[HSE06 hybrid DFT] Ba2HgI6 (barium mercury iodide) in P21/c: calculated band gap = 2.61 eV
[HSE06 hybrid DFT] Ba5V3O13 in P63/m: calculated band gap = 3.34 eV
[r2SCANh] In3AgAs2Te2 in P-4m2: calculated band gap = 0.49 eV
[HSE06 with spin-orbit coupling] cubic spinel In5CuS8: calculated band gap = 1.15 eV [lab value: In5CuS8 (alloy, Fd-3m): band gap = 1.28 eV (300 K, photoresponse edge of a surface barrier)]
[HSE06 hybrid DFT] delta′-SrSiO3 in P21/c: calculated band gap = 6.51 eV
[HSE06 hybrid DFT] ordered Sc2Te0.5S2.5 in C2/m: calculated band gap = 0.52 eV
[DFT (PBEsol)] La3Te2S in P-3m1: calculated band gap = 0.00 eV
[HSE06 hybrid DFT] LiPrO2 (lithium praseodymium oxide) in P21/c (remark: 4f levels left out): calculated band gap = 5.00 eV
[G0W0 with spin-orbit coupling] RbCaSb (rubidium calcium antimonide) in P4/nmm: calculated band gap = 2.67 eV
[r2SCANh] FeIrO4 (iron iridium oxide) in I41md: calculated band gap = 0.70 eV
[HSE06 hybrid DFT] Sr4As2O in I4/mmm: calculated band gap = 1.84 eV
[HSE06 hybrid DFT] Si2Se in Cmce: calculated band gap = 0.16 eV
[r2SCAN meta-GGA] DyIr6B4 (dysprosium iridium boride) in P6/mmm (remark: 4f levels left out): calculated band gap = 0.00 eV
[HSE06 hybrid DFT] EuGd2Se4 (europium gadolinium selenide) in I-42d: calculated band gap = 1.83 eV
[HSE06 hybrid DFT] Pb2MoO5 (lead molybdenum oxide) in C2/m: calculated band gap = 3.61 eV [lab value: band gap = 4.25 eV (single crystal, optical absorption edge)]
[DD-r2SCANH with spin-orbit coupling] Mg3In2S6 (magnesium indium sulfide) in R3: calculated band gap = 3.48 eV
[HSE06 hybrid DFT] SrGa4Se7 in Pmn21: calculated band gap = 2.75 eV
[r2SCAN meta-GGA] tetragonal TaO5P: calculated band gap = 4.43 eV
[DD-r2SCANH with spin-orbit coupling] MgNa2GeO4 in Pc: calculated band gap = 7.48 eV
[HSE06 hybrid DFT] Cs2TiO3 (cesium titanium oxide) in Cmcm: calculated band gap = 5.02 eV
[HSE06 hybrid DFT] ZnWN2 (zinc tungsten nitride) in P63/mmc: calculated band gap = 0.96 eV
[GW (G0W0 from r2SCAN)] Na2Ti6O13 (sodium titanium oxide) in C2/m, start: r²SCAN: calculated band gap = 4.96 eV [lab value: band gap = 3.5 eV (powder)]
[HSE06 hybrid DFT] TlAgCd2Se4 in Cm: calculated band gap = 0.08 eV
[DD-RSH-CAM with spin-orbit coupling] HgCu2SiS4 in Pmn21: calculated band gap = 2.14 eV